tetragonal Cu9NiPt2 (space group P4/mmm, tetragonal) ((110)-plane biaxial strain: -3%, cell clamped out of plane) was studied in LDA (remark: doubtful), where its density of states within about 0.4 eV of the Fermi energy equals 0.427 states/eV per atom.

YGa2 (space group P6/mmm) (+1.5% uniaxial strain along [0001]) was studied in LAK, where its atomic volume equals 21.7 A^3/atom. In experiments on unstrained YGa2 (P6/mmm), the volume is 21.05 Å³/atom (diffraction).

calcite-type VBO3 was studied in PBEsol, where its lowest Γ-point phonon frequency excluding acoustic modes (imaginary reported as negative) equals 249.8 cm⁻¹.

Within HSE06, a nanosheet of WMoS4 is found to have a calculated band gap of 2.37 eV.

Within PBE+D3(BJ), hexagonal MoWP2Br2 (space group P-6m2, hexagonal) (under 1 GPa pressure) is found to have a length of lattice vector a of 3.183 Å, a lattice constant c of 12.11 Å, a volumetric mass density of 7.837 g/cm3, an average nearest-neighbor distance ⟨dNN⟩ of 2.534 Å, a minimum first-shell distance around Br of 2.625 Å and a longest Br–neighbour distance in the first coordination sphere of 2.625 Å.

Within PBE, orthorhombic Sn8AuSb (space group C222, orthorhombic) (ε_biax = +1.5% in the (001) plane) is found to have a density of states within about 0.2 eV of the Fermi energy of 0.491 states/eV per atom, an E(ε) − E(0) of 2.421 meV per atom and a mean in-plane stress (negative in compression) of 0.881 GPa.

Within LDA, trigonal Co2Mn (space group P-3m1, trigonal) (remark: without LO-TO splitting) is found to have a highest-frequency Γ mode without LO–TO splitting of 324 cm⁻¹.

cubic AgLiTe (space group F-43m, cubic) was studied in PBEsol, where its Hill shear modulus equals 15.79 GPa, its Hill Young's modulus EH equals 42.46 GPa, its elastic modulus C11 equals 59.30 GPa, its elastic modulus C12 equals 38.61 GPa and its elastic modulus C44 equals 20.97 GPa.

Within LDA, monoclinic GaInCu2O4 (space group P2/m, monoclinic) (-3% [100] uniaxial strain) (remark: without LO-TO splitting) is found to have a highest-frequency Γ mode without LO–TO splitting of 709 cm⁻¹.

Within PBEsol, Sn2GeSiO8 (space group Cmmm) (+1.2% uniaxial strain along [001]) is found to have an E(ε) − E(0) of 1.580 meV per atom and a uniaxial stress (tension positive) of 4.100 GPa.

Within PBE, Fe2Co2Ni (space group C2/m) (at 10 GPa) is found to have a net magnetization of 1.78 Bohr magnetons per atom.

tetragonal NiIrSi2 (space group P4mm, tetragonal) was studied in LDA, where its E_f equals -0.55 eV/atom.

Within r²SCAN, orthorhombic VMnKF6 (space group Imma, orthorhombic) is found to have a largest atomic spin magnetic moment of 4.610 μ_B.

monoclinic Pd4GeSi3 (space group Pm, monoclinic) was studied in PET-OMat-S (machine-learned potential), where its E_f equals -0.50 eV/atom.

Mg3Zn5O8 (space group Pm) (+2% uniaxial strain along [001], other dimensions held) was studied in PBEsol, where its average electron effective mass equals 0.23 mₑ.

orthorhombic InMo2Zr2Te8 (space group Imm2, orthorhombic) (ε_biax = +1% in the (001) plane) was studied in PBE, where its net magnetization equals 0.05 Bohr magnetons per atom.